Simulation summary

1. VOF (P21/c), +1% uniaxial strain along [001], other dimensions held: DFT-PBEsol calculated band gap 0.00 eV
2. KAgBr2 (P-3m1, no. 164): LAK mean electron mass 0.33 m_e
3. Cu2HgBr4 (I-42m, no. 121): DFT (r2SCAN) hole mass (harmonic mean over directions) 0.545 m_e, shear modulus (Hill average) 6.46 GPa, Young's modulus (Hill average) 17.48 GPa, elastic constant C11 27.81 GPa, elastic constant C12 21.11 GPa
4. KIn2CP (P4mm, no. 99): MACE-MPA-0 (machine-learned potential) volume 27.0 Å³/atom
5. CuBi (P63/mmc), +1.2% uniaxial strain along [1-100]: PET-MAD-S 1.6 (machine-learned potential) (remark: without LO-TO splitting) top optical phonon 182 cm-1
6. K2B2VO6 (R-3m): DFT (r2SCAN) net moment 0.09 μB/atom
7. LiCuS (F-43m, no. 216): DFT-PBEsol lattice constant a 5.483 Å, density 4.132 g/cm³, mean distance to the nearest neighbour 2.374 Å, shortest distance from Cu to its first shell of neighbours 2.374 Å, longest distance from Cu to its first shell of neighbours 2.374 Å
8. GeBi2Te4 (R-3m, no. 166), at 4.5 gigapascals: vdW-DF-cx calculated smallest direct gap 0.335 eV; vs lab value: GeBi2Te4 (R-3m) at ambient pressure: band gap = 0.18 eV
9. Cu (I4/mmm, no. 139), at 9 gigapascals: SevenNet-l3i5 (machine-learned potential) enthalpy relative to the hcp structure 29.50 meV/atom
10. Nb3Sn (Pm-3m), -0.5% biaxial strain in the (111) plane: PW91 (remark: doubtful) mean Fermi velocity 2.959 10⁵ m/s
11. InGaP2 (Pmn21, no. 31), -0.75% isotropic strain within the (001) plane: DFT-PBE (remark: without LO-TO splitting) top optical phonon 355 cm-1; vs lab value: unstrained InGaP2 (alloy, F-43m): highest zone-centre phonon = 372 cm⁻¹ (infrared transmission)
12. Ga4P3Sb (Amm2, no. 38): PET-MAD-S 1.6+D3(BJ) (machine-learned potential) energy of formation -0.37 eV/atom
13. Li2CdSiO4 (C2221, no. 20), uniaxial [001] strain of +1%: DFT-PBE calculated smallest direct gap 2.914 eV
14. AgCoO2 (P4/mmm, no. 123), at 4 gigapascals: SCAN (remark: not the ground state) calculated band gap 0.00 eV
15. W3Mo2 (Fmmm, no. 69): TPSS density of states within about 0.2 eV of the Fermi level 0.493 states/eV per atom
16. Pt3PdGeSi3 (Pm, no. 6), -0.5% isotropic strain within the (010) plane: AM05 density of states within about 0.2 eV of the Fermi level 0.232 states/eV per atom, energy relative to the unstrained cell 0.546 meV/atom, mean in-plane stress, positive in tension -1.101 GPa